Simulation summary

1. triclinic In4Ga2AsP3Sb2 [P1, No. 1]: PET-OMAD-S (machine-learned potential) volume per atom 26.6 A^3/atom
2. SnSiGe2 [P3m1], +1.5% uniaxial strain along [1-100]: PBEsol volume per atom 25.0 A^3/atom
3. hexagonal ordered Ta0.2Nb0.8N [P-6m2, No. 187]: r2SCAN volume per atom 10.8 A^3/atom
4. tetragonal ScPd6Sb [P4/mmm, No. 123]: r2SCAN+SOC volume per atom 15.9 A^3/atom
5. SrAg2PbGe [C2]: r2SCAN+rVV10 volume per atom 23.9 A^3/atom
6. hexagonal La2Ni3Si [P-6m2, No. 187]: r2SCAN-L volume per atom 19.8 A^3/atom
7. trigonal RbLiZnF6 [P312, No. 149]: BEEF-vdW volume per atom 16.8 A^3/atom
8. rhombohedral NaRuF6 [R-3, No. 148], (0001) in-plane biaxial strain of +1%: PET-OMat-S (machine-learned potential) (remark: doubtful: it relaxed to a cell whose proportions differ from the given one's by over 8%) volume per atom 17.3 A^3/atom
9. hexagonal AuYO2 [P63/mmc, No. 194]: SevenNet-0 (machine-learned potential) volume per atom 15.0 A^3/atom
10. trigonal Ga2Al2N3P [P3m1, No. 156], (0001) in-plane biaxial strain of +0.8%: LDA volume per atom 12.6 A^3/atom
11. α-PbO: LDA volume per atom 19.0 A^3/atom; vs experiment: volume 19.64 Å³/atom (diffraction)
12. rhombohedral Lu2Al2GaN5 [R-3m, No. 166]: r2SCAN volume per atom 10.5 A^3/atom